Computed values

Ge3SnSiC3 (Cm) by revTPSS (remark: doubtful: it includes the strain energy of another functional's geometry) => mixing energy relative to Ge3Si2C3 and Ge3Sn2C3 in the Fmm2 structure -13.02 meV atom⁻¹
ThNiSi (I41md) by r2SCAN+rVV10 => calculated band-gap energy 0.0 eV
GdAl2Si2 (P-3m1), (11-20)-oriented surface, d_slab = 4.2 Å by EV93 => density of states N(E) averaged over approximately E_F ± 0.2 eV 0.423 states/eV per atom, spin polarisation in the vicinity of the Fermi level -6.46 %, largest atomic spin magnetic moment 6.783 Bohr magnetons
TiRu3RhAl3 (P4mm), (110)-oriented surface, d_slab = 6.4 Å by DFT (PBEsol) => work function φ 4.8 eV
Bi2S3 (R-3c), (0001) surface, 12.4 Å film by r2SCAN+D4 => electron affinity 3.4 eV
BaPtGaSn2 (I4mm), K(Ba), 1/5 substitution by r2SCAN meta-GGA => density of states N(E) averaged over approximately E_F ± 0.4 eV 0.379 states/eV per atom
CaCoO (P42/mmc) by HSE06 hybrid DFT => net spin moment 0.3 μ_B/atom
MgLaRhSi2 (I-4m2) by HSE06 hybrid DFT => density of states N(E) averaged over approximately E_F ± 0.4 eV 0.334 states/eV per atom
SrTiSn3 (P63/mmc), Nb substituting for Ti, 1 in 6 by DFT (PBEsol) => substitution energy E_sub 0.4 eV
Sc5Ag4Al (P4/mmm), (110)-oriented surface, d_slab = 4.8 Å by r2SCAN meta-GGA => average nearest-neighbor distance 2.791 Å, slab thickness between the outermost nuclei 2.957 Å, closest atom–atom distance 2.777 Å
Hf3S5Te (P3m1), Se(Te), 1/4 substitution by HISS (remark: doubtful) => density of states N(E) averaged over approximately E_F ± 0.4 eV 0.086 states/eV per atom
VPt3S2Se6 (Pm), ultrathin sheet, 1 ML by rVV10 => largest atomic spin magnetic moment 1.096 Bohr magnetons
Mg2Hg2STe3 (Pm) by HSE06 hybrid DFT => calculated band-gap energy 1.0 eV
LuTeH (P-6m2), (11-20)-oriented surface, d_slab = 3.9 Å by HSE06 hybrid DFT => calculated smallest direct gap 1.544 eV
Fe3Co (P4/nmm), Vac(Co)⁰, 32-atom cell, Co-rich growth conditions by r2SCAN meta-GGA => energy of formation 2.4 eV
PdAu6 (P4/mmm) by r2SCAN meta-GGA => a 3.995 Å, length of lattice vector c 8.091 Å
RbZn2BO3Br2 (R32), Cl(Br), 1/8 substitution by DFT (PBEsol) => calculated widest DOS gap near the Fermi level E_F 3.753 eV, calculated highest occupied to lowest unoccupied eigenvalue gap 3.753 eV [experimental value: undoped RbZn2BO3Br2 (R32): optical gap 5.79 eV (UV absorption edge)]
Ti12Sn3Pb (Imm2) by SOGGA11 (remark: doubtful: it includes the strain energy of another functional's geometry) => mixing energy relative to Ti3Sn and Ti3Pb in the Cmcm structure -0.017 meV atom⁻¹
Ti4CP2N (P-3m1) by DFT (PBEsol) => density of states N(E) averaged over approximately E_F ± 0.4 eV 0.439 states/eV per atom
ZnAl3 (P4/mmm), (110)-oriented surface, d_slab = 8.0 Å by HISS (remark: doubtful: it includes the strain energy of another functional's geometry) => surface formation energy 1.1 J m⁻²
Zr3IrRh2Zn3 (P-62m), (10-10) surface, 6.3 Å film by PBEsol+DMFT => largest persistent d-electron local moment in the paramagnet 0.039 Bohr magnetons, instantaneous d-shell moment (maximum over sites) 1.182 Bohr magnetons, ratio of the quasiparticle effective mass to the band mass 1.017
TaCoNi2 (I-4m2) by HSE06 hybrid DFT => density of states N(E) averaged over approximately E_F ± 0.2 eV 0.450 states/eV per atom, average band velocity magnitude at E_F 4.794 10⁵ m/s
Mg2MoPd9 (P4/mmm) by optPBE-vdW => density of states N(E) averaged over approximately E_F ± 0.4 eV 0.789 states/eV per atom
ScMo3Fe8 (P3m1), Vac(Mo)⁰ (next to 12 Fe, 3 Mo and 1 Sc), 36-atom supercell by r2SCAN meta-GGA (remark: doubtful) => density of states N(E) averaged over approximately E_F ± 0.4 eV 0.825 states/eV per atom, spin polarisation in the vicinity of the Fermi level 12.43 %, total spin moment m_s of the cell 53.7 Bohr magnetons, largest atomic spin magnetic moment 2.692 Bohr magnetons